First-principles data

GeH4 in #217 by r2SCAN+rVV10 → volume 14 Å³ per atom
W2O3SBr4 in #8 by r2SCAN+rVV10 → volume 25 Å³ per atom
AgBi2MgO6 in #146 by r²SCAN → volume 14 Å³ per atom
Cs2HgF4 in #139 by r²SCAN → volume 22 Å³ per atom
LiCaP in P63/mmc by r2SCAN+rVV10 → volume 19 Å³ per atom
Cd3SnTe in P3m1 by r2SCAN+rVV10 → volume 28 Å³ per atom
Na2PdTe2 in #36 by r²SCAN → volume 28 Å³ per atom
Li2MnBr4 in Cmmm by r2SCAN+U → volume 24 Å³ per atom
NaSb in #63 by r2SCAN+rVV10 → volume 30 Å³ per atom [experiment: NaSb (P21/c): volume 29.80 Å³/atom (diffraction)]
NaInNb2Te4 in #164 by r2SCAN+rVV10 → volume 26 Å³ per atom
LiBF4 in #20 by r²SCAN → volume 13 Å³ per atom [experiment: LiBF4 (P3121): volume 12.67 Å³/atom (200 K, diffraction)]
YPd2Si2 in I4/mmm by GGA-PBEsol → volume 17 Å³ per atom
PrPdIn5 in #123 by r2SCAN+rVV10 → volume 24 Å³ per atom
CaAlNbO5 in #15 by r2SCAN+rVV10 → volume 12 Å³ per atom
L21 Pd2HfSn by r²SCAN → volume 18 Å³ per atom
Sr4GeS5 in P21/m by r2SCAN+rVV10 → volume 28 Å³ per atom
NH4Br in #215 by r2SCAN+D4 → volume 11 Å³ per atom [experiment: volume 10.67 Å³/atom (diffraction)]
Ga2TeSe2 in #9 by r2SCAN+rVV10 → volume 26 Å³ per atom [experiment: Ga2TeSe2 (I41md): volume 28.26 Å³/atom (diffraction)]
ZrTc2Ga in #225 by r²SCAN → volume 16 Å³ per atom
BaMg2F6 in #123 by r2SCAN+rVV10 → volume 14 Å³ per atom
Na2Ga2S3 in #12 by r²SCAN → volume 21 Å³ per atom
Ra3Ga2Se6 in #15 by r2SCAN+rVV10 → volume 32 Å³ per atom
Ge3Si2O9 in #5 by r2SCAN+rVV10 → volume 14 Å³ per atom
LiCdGa in #63 by r²SCAN → volume 18 Å³ per atom